| Compound | Symmetry | System | Functional | Remark | Result | measured |
|---|---|---|---|---|---|---|
| CuGaO2 | P4mm | - | rev-vdW-DF2 | - | formation energy -0.88 eV/atom | - |
| CuInI4 | R-3m | +3% biaxial strain in the (0001) plane | PBE+D3(BJ) | - | energy relative to the unstrained cell 8.337 meV/atom; mean in-plane stress, positive in tension 1.295 GPa | - |
| rhombohedral I6 Mg2 Pb1 | No. 160 | -2.4% uniaxial strain along [0001] | PBE+D3(BJ) | - | computed smallest direct gap 2.686 eV | - |
| trigonal Hf2 S2 Se1 Te1 | No. 156 | on the lattice of Mo2S2SeTe | PBE+D3(BJ) | - | mean distance to the nearest neighbour 2.589 Å; mean distance from the Hf site to its 6 nearest neighbours 2.620 Å | - |
| In3AlBi4 | P3m1 | - | PBEsol | - | formation energy 0.09 eV/atom | - |
| FePO4 | Cmcm | - | PBEsol | - | density 3.876 g/cm³; mean distance to the nearest neighbour 1.603 Å; lattice constant a 5.270 Å; lattice constant b 7.808 Å; lattice constant c 6.282 Å; mean distance from the P site to its 4 nearest neighbours 1.548 Å | density 3.84 g/cm³ (FePO4-II (high-pressure phase)), a = 5.231, b = 7.774, c = 6.333 Å (neutron powder diffraction, on the paper's own axes) |
| cubic Bi1 Ni1 Sc1 | No. 216 | on the lattice of ScNiSb | WC | - | largest spin moment on one atom 0.000 μB | - |
| triclinic aluminum tantalate | No. 2 | P-1 order with 71% unlike pairs | PBE | - | density 6.258 g/cm³; mean distance to the nearest neighbour 1.857 Å; lattice constant a 6.401 Å; lattice constant b 7.491 Å; lattice constant c 7.566 Å | AlTaO4 (alumotantite, Pbcn): density 7.47 g/cm³ |
| monoclinic Bi1 Ga1 Se2 Te1 | No. 8 | - | rev-vdW-DF2 | doubtful: the gap is so narrow that the bands may be inverted | hole mass (harmonic mean over directions) 0.241 m_e | - |
| rhombohedral Bi2 Ni2 Sr1 Ti1 | No. 160 | +1.6% biaxial strain in the (0001) plane | PBEsol | - | volume 22.3 Å³/atom | - |
| theta-tantalum nitride | - | - | BLYP | - | volume 11.3 Å³/atom | volume 10.78 Å³/atom (diffraction) |
| hexagonal Fe1 Ni2 Pt1 | No. 187 | - | MACE-MPA-0 (machine-learned potential) | - | volume 12.7 Å³/atom | - |